With BEEF-vdW, we obtain for trigonal Al<sub>2</sub>GaP<sub>3</sub>Ge<sub>3</sub>S<sub>3</sub> (space group P31m) a hole effective mass (harmonic mean over directions) of 0.645 m0 and a maximum phonon frequency at Γ (simulation cell) of 419.9 cm-1.
Calculations on KC (space group Immm) with WC yield an enthalpy of formation of 0.27 eV atom⁻¹.
Calculations on rhombohedral lithium magnesium hydride LiMgH<sub>3</sub> (space group R3c) ([11-20]–[1-100] shear strain: +1.5%) with r2SCAN meta-GGA yield an ε<sub>s</sub> of 10.1.
With OFR2, we obtain for Ag2Al2SSe3 (space group C2) (+3.6% uniaxial strain along [100]) an E(ε) − E(0) of 4.011 meV atom⁻¹ and a uniaxial stress (tension positive) of 1.647 GPa.
Calculations on hexagonal magnesium copper phosphide MgCuP (space group P6<sub>3</sub>mc) with r2SCAN meta-GGA (remark: without LO-TO splitting) yield a highest optical phonon frequency at Γ of 323 cm-1.
With r2SCAN meta-GGA, we obtain for tetragonal copper iron iodide CuFeI<sub>4</sub> (space group I-4) (remark: not the ground state) a maximum site-projected spin moment of 3.731 μB.
With DFT (PBEsol), we obtain for orthorhombic SnSi<sub>3</sub>CGe<sub>3</sub> (space group Amm2) an a of 3.653 Å, a b lattice parameter of 8.222 Å, a c lattice constant of 9.801 Å, a theoretical density of 4.883 g/cc and an average nearest-neighbour interatomic distance of 2.228 Å.
Calculations on rhombohedral Ti<sub>2</sub>SiO (space group R3m) with HSE06 hybrid DFT (remark: without LO-TO splitting) yield a highest optical phonon frequency at Γ of 517 cm-1.
Calculations on orthorhombic ordered Na<sub>2</sub>InP<sub>0.5</sub>Sb<sub>0.5</sub> (space group Amm2) with DFT (PBEsol) yield a V/N of 25.7 Å³/atom.
Calculations on the zinc selenide ZnSe with vdW-DF-C09 yield a V/N of 23.2 Å³/atom. Experimentally, it has a volume of 22.76 Å³/atom (diffraction).
With HISS, we obtain for Mg8SeSTe6 (space group Pm) (remark: without LO-TO splitting) a highest optical phonon frequency at Γ of 318 cm-1.
Calculations on orthorhombic SrVNO<sub>2</sub> (space group Ima2) with mBEEF yield a hole effective mass (harmonic mean over directions) of 1.322 m0.
With r2SCAN meta-GGA, we obtain for cubic intermetallic AgMgBi (space group F-43m) (under 3 GPa pressure) an a of 6.573 Å, a theoretical density of 7.981 g/cc, an average nearest-neighbour interatomic distance of 2.846 Å and a mean bond length between the Ag site and its 8 nearest neighbours of 2.846 Å.
With PET-OMat-S (machine-learned potential), we obtain for tetragonal ordered Mg<sub>0.5</sub>Cd<sub>0.5</sub>Y (space group P4mm) (remark: without LO-TO splitting) a highest optical phonon frequency at Γ of 181 cm-1.
Calculations on scheelite CaWO<sub>4</sub> ((001)-plane biaxial strain: +1.5%) with DFT-LDA yield a V/N of 12.5 Å³/atom. In the lab, unstrained CaWO4 (I41/a) shows a volume of 13.03 Å³/atom (diffraction).
With AM05, we obtain for monoclinic rubidium yttrium scandium selenide Rb<sub>2</sub>YScSe<sub>4</sub> (space group P2/m) (under uniaxial strain of +1.2% in the [001] direction) a calculated min. direct gap of 1.551 eV.
Calculations on cubic intermetallic PdIn<sub>2</sub> (space group Fm-3m) with BEEF-vdW yield a Debye temperature Θ<sub>D</sub> from the average sound velocity of 187.7 K.
Calculations on tetragonal intermetallic Nb<sub>7</sub>Au (space group P4/mmm) with HSE06 hybrid DFT yield a lowest Γ-point phonon frequency excluding acoustic modes (imaginary reported as negative) of 100.0 cm-1.
Calculations on MgHfNi2 (space group Immm) with r2SCAN meta-GGA yield a calculated E<sub>gap</sub> of 0.00 eV.
With PET-MAD-S 1.6 (machine-learned potential), we obtain for Sc5Ru (space group C2/m) a V/N of 22.1 Å³/atom.
With mBEEF, we obtain for trigonal BaGaPO (space group P3m1) a hole effective mass (harmonic mean over directions) of 0.267 m0.
With DFT (PBEsol), we obtain for antiperovskite Y<sub>3</sub>AlC (remark: doubtful: differences from other cells or methods may come from unequal k-meshes, smearings or other settings) a lowest Γ-point phonon frequency excluding acoustic modes (imaginary reported as negative) of 101.7 cm-1.
With GFN1-xTB (tight binding), we obtain for rhombohedral B<sub>5</sub>As<sub>2</sub>P<sub>3</sub> (space group R3m) a K<sub>0</sub> of 161 GPa.
Calculations on tetragonal BSi<sub>2</sub>As (space group I-42d) (+1.5% equibiaxial strain in (001), other strain components zero) with SOGGA (remark: without LO-TO splitting) yield a highest optical phonon frequency at Γ of 724 cm-1.
With DFT-LDA, we obtain for orthorhombic indium tantalum oxide InTaO<sub>4</sub> (space group Cmmm) a lowest Γ-point phonon frequency excluding acoustic modes (imaginary reported as negative) of 64.92 cm-1.
With PET-OMat-S (machine-learned potential), we obtain for rhombohedral calcium rhenium fluoride CaReF<sub>6</sub> (space group R-3) ((11-20)-plane biaxial strain: +1%) a V/N of 19.1 Å³/atom.
Calculations on rhombohedral ordered Zn<sub>0.5</sub>Hg<sub>0.5</sub>GeO<sub>3</sub> (space group R3) with r2SCAN meta-GGA yield an electron effective mass of 0.19 m0.
With SevenNet-l3i5 (machine-learned potential), we obtain for Bi2AsSeS (space group C2/m) a Voigt–Reuss–Hill shear modulus of 8.89 GPa, a VRH Young's modulus of 23.13 GPa, a maximum phonon frequency at Γ (simulation cell) of 255.7 cm-1, an excess enthalpy over a mechanical mixture of C2/m Bi<sub>2</sub>AsS<sub>2</sub> and C2/m Bi<sub>2</sub>AsSe<sub>2</sub> of -0.780 meV atom⁻¹, a Poisson's ratio (Hill) of 0.300 and an aggregate compressional wave velocity V<sub>P</sub> of 2.119 km/s.
With r2SCAN+D3(BJ), we obtain for SrAg2Se2 (space group I4/mmm) (remark: doubtful: it includes the strain energy of another functional's geometry) an enthalpy of formation of -0.95 eV atom⁻¹.
Calculations on Pd3Au (space group I4/mmm) (at 2 GPa) with r2SCAN+SOC yield a V/N of 15.3 Å³/atom.
With r2SCANh, we obtain for monoclinic ordered CdS<sub>0.25</sub>Se<sub>0.75</sub> (space group Pm) ((001)-plane biaxial strain: +1.6%) a calculated E<sub>gap</sub> of 1.59 eV.
Calculations on monoclinic Cs<sub>2</sub>Ga<sub>2</sub>As<sub>2</sub>O (space group C2/m) with r2SCAN meta-GGA yield a V/N of 26.7 Å³/atom.